Crystal & Space group & Case & experiment & Method & Remark & Result \\
\hline
PtSeTe & P3m1 & (11$\bar{2}$0) slab, 7.8-Å-thick slab & - & DFT-PBEsol & - & density of states within about 0.2 eV of the Fermi level 0.663 states/eV per atom \\
Zn2GeS4 & I-42m & (101) surface, 9.3 Å film & - & HSE06@PBE & - & electron affinity 3.18 eV \\
YIn2N3 & Immm & (001) surface, 10.0 Å film & - & MACE-MPA-0 (machine-learned potential) & - & surface energy 1.62 J/m2 \\
Sr$_2$MgB$_2$O$_6$ & C2/m & germanium replacing boron (Ge$_{\mathrm{B}}$), 25% Ge doping & undoped Sr2MgB2O6 (C2/m): optical gap = 7.21 eV (single crystal, UV cut-off edge in transmission) & DFT-r2SCAN & - & theoretical widest gap near the Fermi level 2.241 eV; theoretical gap between filled and empty levels 0.942 eV \\
B2 HfRu & Pm$\bar{3}$m & - & - & DFT-PBE & - & density of states within about 0.2 eV of the Fermi level 0.235 states/eV per atom; mean Fermi velocity 7.099 10⁵ m/s \\
Ba$_2$CaB$_2$O$_6$ & C2/m & - & - & SevenNet-l3i5 (machine-learned potential) & - & formation energy -2.86 eV/atom \\
Ir$_2$NiSi$_6$ & C2/m & - & - & RPBE & - & density of states within about 0.4 eV of the Fermi level 0.262 states/eV per atom \\
Ru$_2$Al$_3$ & I4/mmm & (001) slab, 14.3-Å-thick slab & - & LDA (VWN) & doubtful: it includes the strain energy of another functional's geometry & surface energy 1.49 J/m2 \\
InGaS$_3$ & R32 & - & - & PET-MAD-S 1.6 (machine-learned potential) & - & lowest optical phonon at the zone centre (negative if imaginary) 63.99 cm⁻¹ \\
ScBC & - & (11-20) film, about 7 Å thick, with Hf for the outermost Sc & - & DFT-PBEsol & - & mean distance to the nearest neighbour 1.899 Å; height between the outermost atoms 6.107 Å; distance from a replaced site to the nearest atom of the rest of the film 2.452 Å \\
Cu3AgI4 & P-43m & - & - & GFN1-xTB (tight binding) & - & shear modulus (Hill average) 14.60 GPa; Young's modulus (Hill average) 39.94 GPa; highest zone-centre vibration of the computed cell 179.5 cm⁻¹; energy of mixing from CuI and AgI in the F-43m structure -3.995 meV/atom \\
NaGaSi$_2$O$_6$ & C2/c & - & - & MACE-MPA-0 (machine-learned potential) & - & formation energy -2.60 eV/atom \\
nickel phosphorus trisulfide & - & two-dimensional crystal & - & DFT-PBE & not the ground state & largest spin moment on one atom 1.263 μB; density of states within about 0.4 eV of the Fermi level 0.296 states/eV per atom; spin polarisation near the Fermi level -0.28 % \\
Ca2PdCd & - & (010) film, about 8 Å thick (on the ordered crystal's own axes) & - & DFT-PBEsol & - & theoretical band gap 0.00 eV \\
Li$_6$VBr$_7$Cl & I4mm & - & - & DFT-r2SCAN & doubtful & mean electron effective mass 1.32 m_e \\
CdZnSeTe & R3m & - & - & DFT-r2SCAN & - & lattice constant a 4.332 Å; lattice constant c 21.18 Å \\
Al2GaF9 & P-3m1 & - & - & AM05 & doubtful: the cell and its end members may not have kept one structure & energy of mixing from AlF3 and GaF3 in the Pm-3m structure 4.490 meV/atom \\
V2O5 & Pmmn & (010) surface, 17.4 Å film & - & PET-OMAD-S (machine-learned potential) & - & surface energy 0.67 J/m2 \\
Ga$_3$AsSb$_2$ & P3m1 & (11$\bar{2}$0) slab, 8.6-Å-thick slab & - & DFT-PBEsol & - & ionization energy 4.60 eV \\
GeSi$_5$N$_8$ & Pm & neutral nitrogen self-interstitial (N$_{\mathrm{i}}$), 28-atom cell, μ$_i$ = μ$_i$(pure element) & - & DFT-r2SCAN & doubtful: it includes the strain energy of another functional's geometry & formation energy 5.03 eV \\
LiZnP & F-43m & Ga substituting for Zn, 6.25% Ga & - & DFT-HSE06 & doubtful: differences from other cells or methods may come from unequal k-meshes, smearings or other settings & net spin moment of the cell 0.000 μB; largest spin moment on one atom 0.000 μB \\
delta-molybdenum mononitride & P6$_3$mc & neutral missing molybdenum atom (v$_{\mathrm{Mo}}$) (site 1 of 2), molybdenum-rich, 32 atoms/cell & - & DFT-PBEsol & - & formation energy 1.41 eV \\
cubic rubidium cadmium fluoride & Pm$\bar{3}$m & - & a = 4.398 Å & DFT-r2SCAN & - & lattice constant a 4.428 Å \\
HfZrTiN$_3$ & Imm2 & - & - & DFT-PBE & - & lattice constant a 3.169 Å; lattice constant b 4.487 Å; lattice constant c 9.497 Å \\
Sb$_3$Ga$_3$Se$_6$Te$_2$S & - & two-dimensional crystal & - & DFT-PBEsol & doubtful & electron affinity 4.42 eV \\
MgZn$_5$Al$_4$N$_8$ & C2 & - & - & DFT-r2SCAN & - & density 4.185 g/cm³; mean distance to the nearest neighbour 1.914 Å; lattice constant a 13.09 Å; lattice constant b 6.466 Å; lattice constant c 5.393 Å; β of the conventional cell 96.82 ° \\
HfGeSi$_2$O$_8$ & C222 & - & - & DFT-r2SCAN & doubtful & hole mass (harmonic mean over directions) 2.745 m_e \\
NaKCl$_2$ & R$\bar{3}$m & (11$\bar{2}$0) slab, 4.3-Å-thick slab & - & revPBE & - & theoretical band gap 4.51 eV \\
ZrCuInBi & P4/nmm & - & - & DFT-PBE & - & density of states within about 0.2 eV of the Fermi level 0.440 states/eV per atom \\
La$_2$Pt$_3$AuSi$_4$ & C2 & neutral missing lanthanum atom (v$_{\mathrm{La}}$) (next to 2 Au, 8 Pt and 8 Si), supercell size: 30 atoms & - & DFT-PBEsol & - & mean outward shift of the defect site's first shell of neighbours -0.024 Å; largest shift of a host atom 0.103 Å \\
CdZnTe$_2$ & R3m & (11$\bar{2}$0) slab, 6.8-Å-thick slab & - & DFT-PBE & - & surface energy 0.22 J/m2 \\
SiGe & Cm & bismuth replacing germanium (Bi$_{\mathrm{Ge}}$) (next to 1 Ge and 3 Si), -1% (10$\bar{1}$0) biaxial strain ({211} of the parent cubic lattice), 1 out of 27 replaced & - & DFT-PBE & doubtful: it includes the strain energy of another functional's geometry & substitution energy 1.69 eV \\